Computed values

| crystal | symmetry | case | theory | remark | result | measured |
|---|---|---|---|---|---|---|
| CdMgCl4 | - | 2D sheet | HSE06@PBE | - | computed lowest direct band-gap energy E_dir 5.500 eV | - |
| Sn2ZrPtS4Se4 | - | 2D sheet | LAK | - | electron affinity (EA) 5.29 eV | - |
| tetragonal ZrRuPtSi2 | #119 | lattice parameters set to ZrRuNiSi2 values | DFT-PBE | - | ρ_0λ along c 8.003 10⁻¹⁶ Ω m² | - |
| A15 Nb3Ga | Pm-3n | - | TPSS | - | electronic density of states near the Fermi level (within about 0.2 eV) 1.528 states/eV per atom | - |
| hexagonal MnIn2TiO6 | #187 | - | DFT (LDA) | - | electronic density of states near the Fermi level (within about 0.2 eV) 0.343 states/eV per atom; spin polarisation in the vicinity of the Fermi level -16.35 %; maximum spin magnetic moment on a single atom 3.119 Bohr magnetons | - |
| SnGeBi4Te8 | - | 2D sheet | HSEsol | doubtful: the k-points may have missed a band edge, or a crossing of bands | computed E_gap 0.43 eV | - |
| trigonal MgGeNBi | #156 | - | DFT-PBEsol | - | theoretical density 6.183 g/cc; mean distance to the closest neighbouring atom 2.151 Å; length of lattice vector a 3.810 Å; c lattice constant 6.835 Å; average Bi-site bond length (3 nearest neighbors) 2.687 Å | - |
| cubic PbTiO3 | #221 | optimized from Pm-3m input geometry | RPBE | doubtful: it includes the strain energy of another functional's geometry | total energy with respect to the P4mm structure 37.95 meV atom⁻¹ | - |
| monoclinic MgVAsO6 | #8 | under 4.5 GPa | optB88-vdW | - | average electron effective mass 1.23 m₀ | - |
| RhAl3 | Pm-3m | +1% uniaxial strain along [111] | revTPSS | - | electronic density of states near the Fermi level (within about 0.2 eV) 0.309 states/eV per atom; avg. Fermi velocity v_F 6.138 10⁵ m/s; strain energy 0.674 meV atom⁻¹; applied uniaxial stress (σ > 0 for tension) 1.542 GPa | - |
| Heusler MnCo2Si | #225 | - | DFT-PBEsol | - | volume per atom 10.7 A^3/atom | volume = 11.09 Å³/atom (diffraction) |
| anatase (TiO2) | - | +3% equibiaxial strain in (001) | DFT-r2SCAN | - | strain energy 19.33 meV atom⁻¹; average in-plane stress (tensile positive) 9.104 GPa | - |
| cubic NbN | #225 | - | PET-OMat-S (machine-learned potential) | - | v_L (polycrystal) 6.705 km s⁻¹; isotropic aggregate V_S 2.931 km s⁻¹; Debye temperature Θ_D from the average sound velocity 442.3 K | Debye temperature = 363 K (calorimetric, heat capacity); NbN (hexagonal epsilon-NbN, P63/mmc): longitudinal speed of sound = 8.77 km/s (ceramic, 300 K, ultrasonic interferometry), transverse speed of sound = 4.91 km/s (ceramic, 300 K, ultrasonic interferometry) |
| trigonal CdZnSSe | #156 | - | DFT-PBEsol | - | Hill-averaged shear modulus G_H 21.70 GPa; VRH-averaged elastic modulus E 58.37 GPa; elastic modulus C11 92.47 GPa; elastic modulus C12 50.06 GPa; elastic modulus C13 42.50 GPa | - |
| tetragonal AlIn2GaAs4 | #111 | - | rSCAN | - | computed lowest direct band-gap energy E_dir 0.711 eV | - |
| cubic RuAgO3 | #227 | - | DFT-r2SCAN | doubtful: it includes the strain energy of another functional's geometry | ΔH_f -0.73 eV atom⁻¹ | - |
| trigonal Ga2AlN3 | #156 | 33% unlike-species pairs, P3m1 ordering | DFT-PBEsol | - | configurational energy relative to the ordered P3m1 structure containing 17% unlike pairs 1.011 meV atom⁻¹ | - |
| trigonal Ga2NP | #156 | - | DFT-r2SCAN | - | volume per atom 15.6 A^3/atom | - |
| orthorhombic HfSi | #65 | lattice parameters set to TiSi values | DFT-PBEsol | - | electronic density of states near the Fermi level (within about 0.2 eV) 0.312 states/eV per atom | - |
| rhombohedral Hf6TaC7 | #166 | - | DFT-PBEsol | - | ΔH_f -1.03 eV atom⁻¹ | - |
| FeCoB2 | Pmn21 | +1.5% biaxial strain in the (001) plane | DFT-PBE | - | electronic density of states near the Fermi level (within about 0.2 eV) 0.599 states/eV per atom; spin polarisation in the vicinity of the Fermi level -66.05 %; maximum spin magnetic moment on a single atom 1.291 Bohr magnetons; strain energy 5.160 meV atom⁻¹; average in-plane stress (tensile positive) 7.036 GPa | - |
| monoclinic Li6V2O7 | #12 | - | PBE+U | - | volume per atom 9.1 A^3/atom | - |
| monoclinic ScGaO3 | #8 | - | DFT-HSE06 | - | computed lowest direct band-gap energy E_dir 4.703 eV | - |
| hexagonal NaAuTe | #194 | uniaxial [0001] strain of -1% | B3LYP | - | computed E_gap 0.59 eV | - |